| Compound | Space group | System | Functional | Remark | Result | observed |
|---|---|---|---|---|---|---|
| CaPbS2 | R-3m, #166 | - | PBEsol | - | energy of formation -1.37 eV/atom | - |
| InSb7 | Im-3m | - | PBE | doubtful: the cell and its end members may not have kept one structure | energy of mixing from In and Sb in the I4/mmm structure -5.345 meV/atom | - |
| O2Ti | - | (001)-oriented slab, ~14 Å thick, outermost O replaced by Se | SCAN | - | theoretical band gap 1.90 eV | - |
| rock-salt CHf(110) | Fm-3m, #225 | film thickness 6.5 Å | PBE | - | density of states within about 0.2 eV of the Fermi level 0.270 states/eV per atom | - |
| CIn(0001) | P63/mmc, #194 | film thickness 7.5 Å | revPBE+D3(BJ) | - | theoretical band gap 0.00 eV | - |
| VCoAg | Imm2 | (100) surface, 4.4 Å film | PBE | doubtful | density of states within about 0.2 eV of the Fermi level 1.284 states/eV per atom | - |
| Al4As4GaSb | Cm, #8 | - | PBEsol+D3 | - | theoretical gap between filled and empty levels 0.144 eV | - |
| C2SiZr | R3m, #160 | - | PBEsol | - | mean electron mass 0.49 m_e | - |
| GeIrNiSi(010) | Pmc21, #26 | film thickness 11.8 Å | PET-OMat-S (machine-learned potential) | - | surface energy 2.30 J/m2 | - |
| C5Ge3PbSi | R3m, #160 | - | r2SCAN+rVV10 | doubtful: it includes the strain energy of another functional's geometry | energy of mixing from PbSi4C5 and PbGe4C5 in the R3m structure 10.68 meV/atom | - |
| Ba2ScSe5Y | Cmc21, #36 | - | PET-MAD-S 1.6 (machine-learned potential) | - | volume 29.9 Å³/atom | - |
| CdI2-type Se2Sn | - | nanosheet, 4-layer | MS2 | - | theoretical band gap 1.01 eV | bulk Se2Sn (1T layered hexagonal (trigonal), P-3m1): band gap 1.0 eV (optical absorption) |